Calculated properties

LDA run on InScAl2S6 (Cm) finished: mean atomic volume = 20 Å^3/atom
PET-OMat-S (machine-learned potential) run on InGaAlP₃ (P3m1, no. 156), +1% biaxial strain in the (10-10) plane finished: mean atomic volume = 23 Å^3/atom
r2SCAN run on B2 NiMn finished: mean atomic volume = 12 Å^3/atom [experiment: volume = 13.23 Å³/atom (diffraction)]
r2SCAN run on LaHfNO₂ (Pmma, no. 51) finished: mean atomic volume = 14 Å^3/atom
PET-MAD-S 1.6 (machine-learned potential) run on β-quartz-type BeF₂ finished: mean atomic volume = 12 Å^3/atom [experiment: volume = 12.43 Å³/atom (diffraction)]
PBE run on GeFe2O4 (Fd-3m), no spin finished: mean atomic volume = 10 Å^3/atom [experiment: GeFe2O4 (Fd-3m): volume = 10.63 Å³/atom (diffraction)]
PBEsol+D3 run on ordered In₀.₅Ga₀.₅Te (P-6m2, no. 187), +1.6% biaxial strain in the (0001) plane finished: mean atomic volume = 33 Å^3/atom
CHGNet 0.3.0 (machine-learned potential) run on A15 Nb₃Al (Pm-3n, no. 223), -1% biaxial strain in the (001) plane finished: mean atomic volume = 18 Å^3/atom